Calculated properties

At the EAM (force field) level, the Fe-Ni-Pt compound Fe₂NiPt (space group #123) shows an atomic volume of 12 Å³ per atom.
At the SevenNet-l3i5 (machine-learned potential) level, Au₂ZnO₄ (gold zinc oxide) (space group #227) shows an atomic volume of 14 Å³ per atom.
At the SevenNet-0 (machine-learned potential) level, LaCo₁₂B₆ (lanthanum cobalt boride) (space group #166) shows an atomic volume of 10 Å³ per atom.
According to DFT (PBEsol), Y₂SbTe (space group #227) has an atomic volume of 28 Å³ per atom.
At the hybrid DFT (HSE06) level, MnNi5Ga6 (space group Immm) (+1% biaxial strain in the (001) plane) (remark: not the ground state; doubtful: it relaxed to a cell whose proportions differ from the given one's by over 8%) shows an atomic volume of 13 Å³ per atom.
At the DFT (PBEsol) level, GaB₄As₃PSb (space group #1) (pressure: 6 GPa) shows an atomic volume of 15 Å³ per atom.
At the PET-MAD-S 1.6 (machine-learned potential) level, Ca5Pb4Al (space group P4/mmm) (at 1 GPa) (remark: doubtful: it relaxed to a cell whose proportions differ from the given one's by over 8%) shows an atomic volume of 28 Å³ per atom.
At the DFT (PBEsol) level, the Mn-Co compound MnCo₅ (space group #65) shows an atomic volume of 11 Å³ per atom.
At the PET-MAD-S 1.6 (machine-learned potential) level, LuAgO₂ (lutetium silver oxide) (space group #194) shows an atomic volume of 16 Å³ per atom.
At the DFT (PBEsol) level, the Cu-Ru-Fe-Al compound CuRuFeAl (space group #216) shows an atomic volume of 12 Å³ per atom.
According to DFT (PBEsol), CdCuO2 (space group I-42d) has an atomic volume of 14 Å³ per atom.
At the hybrid DFT (HSE06) level, CuAu-ordered CuInS₂ (space group #115) (+0.5% axial strain in the [110] direction) shows an atomic volume of 21 Å³ per atom. Measurements on unstrained CuInS2 (I-42d) find a volume of 21.22 Å³/atom (diffraction).